orthorhombic digallium triselenide (space group Imm2) / HSE06+D3 / magnetic moment: 0.00 μB/atom
LuZrCdTl5 (space group P4/mmm), compare: mixture / LDA / theoretical band gap in LDA: 0.00 eV
LaNb3S6 (space group P-62m), temperature: 300 / Boltzmann equation in PET-MAD, on a structure that the potential relaxed and DFT didn't / mean lattice thermal conductivity at 300 K by the Boltzmann equation in a learned potential: 10.40 W/(m K) / lattice thermal conductivity in its best direction at 300 K by the Boltzmann equation in a learned potential: 12.62 W/(m K) / lattice thermal conductivity in its worst direction at 300 K by the Boltzmann equation in a learned potential: 5.97 W/(m K) / ratio of the best direction's lattice thermal conductivity to the worst's at 300 K by the Boltzmann equation in a learned potential: 2.12 / mean lattice thermal conductivity with one isotope of each element at 300 K by the Boltzmann equation in a learned potential: 10.48 W/(m K) / mean width of the phonons, as a share of their frequency, at 300 K by the Boltzmann equation in a learned potential: 0.55 %
Na4Li2GeSbS2 (space group I4/mmm) / r2SCAN, for the best-conducting or the mean polarisation / energy of the lowest plasmon for the best-conducting or the mean polarisation: 3.04 eV
InS (space group P63mc) / r²SCAN / electronic permittivity: 6.26
BaMg(TeO3)2 (space group Pnma) / PBE0 / theoretical least direct gap: 5.56 eV / density: 4.56 g/cm³
Li3CaPt2SnBi (space group P-4m2) / r²SCAN / formation energy: -0.67 eV/atom
PdPt4S5 (space group Cccm) / HSE06 / theoretical least direct gap: 1.43 eV
FeCoNi2 (space group P4/mmm) / PBEsol / phonon-limited resistivity at 300 K along the best direction: 2.07 μΩ cm / mean spin polarisation of a current that phonons alone scatter: 91 % / size of the mean spin polarisation of a current that phonons alone scatter: 91 % / largest spin polarisation along any direction of a current that phonons alone scatter: 94 %
Sr2PH (space group P21/c), (011) surface / r2SCAN+rVV10 / surface energy: 0.74 J/m2
ScIr2Al (space group Fm-3m) / PBEsol / bulk modulus: 214 GPa
SrGa2O4 (space group P21/c) / HSE06 / volume: 14.5 Å³/atom [lab value: volume = 14.42 Å³/atom (diffraction)]